First-principles data

Calculations on copper tin silicide (Cu5SnSi) (P4/mmm) with PBEsol yield a minimum optical phonon frequency ω_min at the Γ point (imaginary modes negative) of 73.30 cm-1.

With PBEsol+D3(BJ)-ATM, we obtain for cesium rubidium telluride (CsRbTe) (P4/nmm) a stiffness matrix element C33 of 20.82 GPa, a stiffness matrix element C44 of 4.18 GPa, a VRH Poisson's ratio of 0.352, an aggregate compressional wave velocity VP of 2.288 km s⁻¹, an isotropic aggregate VS of 1.093 km s⁻¹ and a Debye characteristic temperature from elastic data of 99.30 K.

With HSE06, we obtain for vanadium platinum nitride (V3PtN) (Pmmm) a heat of formation of -0.82 eV atom⁻¹.

With PET-MAD-S 1.6 (machine-learned potential), we obtain for Bi3 Ga2 In3 P2 (C2) a minimum optical phonon frequency ω_min at the Γ point (imaginary modes negative) of 44.80 cm-1.

Calculations on TaNbSn (I4mm) with r²SCAN yield a V/N of 19.0 A^3/atom.

Calculations on Cu3 Sc3 Se8 Si1 (P-4) ((001)-plane biaxial strain: -3.6%) with PBEsol+U yield a theoretical band gap of 1.46 eV.

Calculations on the Rb-Au-Bi compound Rb2AuBi (Cmcm) with r²SCAN (remark: doubtful) yield a direction-averaged hole mass mh (harmonic mean) of 1.377 m0.

Calculations on calcium copper zinc phosphide (Ca3Cu2Zn2P4) (P-3m1) (uniaxially strained by -4.5% along [0001]) with PET-MAD-S 1.6 (machine-learned potential) yield a V/N of 18.1 A^3/atom. Experimentally, unstrained Ca3Cu2Zn2P4 (P-3m1) has a volume of 18.71 Å³/atom (diffraction).